Crystal & Space group & System & Theory & Remark & Result & measured \\
\hline
Ti6Bi2N (titanium bismuth nitride) & P-3m1 & (0001)-oriented surface, thickness t = 4.8 Å & HISS & doubtful: it includes the strain energy of another functional's geometry & surface energy 1.6 J/m2 & - \\
Nb-Ru-Al compound NbRu2Al & Fm-3m & Fe_{Ru}, 1 of 16 replaced & r2SCAN & - & density of states within about 0.4 eV of the Fermi level 0.073 states/eV per atom & - \\
BiSbIn6S12 & Pm & - & PET-OMAD-S (machine-learned potential) & - & shear modulus (Hill average) 18.19 GPa; Young's modulus (Hill average) 45.51 GPa; highest zone-centre vibration of the computed cell 337.6 cm⁻¹; energy of mixing from BiIn3S6 and SbIn3S6 in the P21/m structure -0.147 meV/atom; Poisson's ratio (Hill average) 0.251; longitudinal speed of sound in a polycrystal 3.274 km/s & - \\
Mg-Zn-In compound Mg3Zn2In & - & (110)-cut slab, ≈9-Å-thick layer with the outermost Mg substituted by Ca, indices in the ordered crystal's lattice basis & SG4 & - & density of states within about 0.2 eV of the Fermi level 0.426 states/eV per atom & - \\
CaAg2Sn & Pmmn & (100) surface, 12.2 Å film & HISS & - & computed band gap 0.0 eV & - \\
Hf-Pd-Cu compound HfPdCu & I4mm & (1 1 0)-oriented surface, thickness t = 9.5 Å & HISS & - & density of states within about 0.2 eV of the Fermi level 0.357 states/eV per atom & - \\
Co5Ge3 & P63/mcm & (10-11) surface, 5.6 Å film & PBEsol & - & density of states within about 0.2 eV of the Fermi level 1.159 states/eV per atom; spin polarisation near the Fermi level -44.74 %; largest spin moment on one atom 1.384 μB & - \\
CsHg2GaSe4 & I222 & (001) surface, 13.7 Å film & HSE06 & - & computed smallest direct gap 2.558 eV & - \\
SrMgIrGe2 (strontium magnesium iridium germanide) & I-4m2 & Ge_{i}⁰, relative to the pure elements, supercell of 25 atoms & PBEsol & doubtful: the cell, or its vacuum, may be too small for this result & defect formation energy 1.5 eV & - \\
Ir8Pd & I4/mmm & (100) surface, 8.1 Å film & r2SCAN & - & work function 4.8 eV & - \\
Ba2BiNbO6 & I4/m & neutral Nb-on-Bi antisite, 40-atom cell & r2SCAN & - & net spin moment of the cell 2 μB & - \\
Co2SnGe (cobalt tin germanide) & P21/c & - & r2SCAN & without LO-TO splitting & top optical phonon 310 cm-1 & - \\
In3Se & R-3m & (10-10) surface, 6.8 Å film & EV93 & - & work function 3.4 eV & - \\
Nb-Pd compound Nb8Pd & Fmmm & (0 0 1)-oriented surface, thickness t = 6.9 Å & HSE06 & - & work function 4.7 eV & - \\
TaVRuAl & F-43m & (110) surface, 8.7 Å film & v2-sregTM & - & work function 4.7 eV & - \\
CaRhZn & Pnma & (010) surface, 13.1 Å film & vdW-DF3-opt1 & - & work function 3.7 eV & - \\
Mg2MnCl6 (magnesium manganese chloride) & C2/m & 2D form, 1-layer & vdW-DF-C09 & - & electron affinity 4.5 eV & - \\
W-Mn-Ru compound WMnRu2 & Fm-3m & Nb_{W}, 1 of 8 replaced & PBEsol & - & density of states within about 0.4 eV of the Fermi level 0.594 states/eV per atom; spin polarisation near the Fermi level 27.37 %; net spin moment of the cell 35.68 μB; largest spin moment on one atom 3.528 μB & - \\
BaNi2P2O8 & R-3 & - & r2SCAN & - & volume 12 Å³/atom & volume 11.98 Å³/atom (173 K, diffraction) \\
3R-CuAlO2 & - & - & r2SCAN+D3(BJ) & - & computed smallest direct gap 2.845 eV & - \\
YbMn2Ge2 (ytterbium manganese germanide) & I4/mmm & (1 0 0)-oriented surface, thickness t = 3.9 Å & r2SCAN & doubtful: it includes the strain energy of another functional's geometry & surface energy 1.4 J/m2 & - \\
Mg-Zr-Zn compound Mg2Zr2Zn & I4/mmm & (1 0 1)-oriented surface, thickness t = 9.3 Å & HSE06 & - & work function 3.4 eV & - \\
B2 FeSi & - & Pb_{Si}, 1 of 16 replaced & HSE06 & - & substitution energy 5.9 eV & - \\
MoFe2Pt3 & P4/mmm & (101) surface, 10.5 Å film & r2SCAN & - & density of states within about 0.2 eV of the Fermi level 0.700 states/eV per atom; spin polarisation near the Fermi level -36.25 %; largest spin moment on one atom 3.353 μB & - \\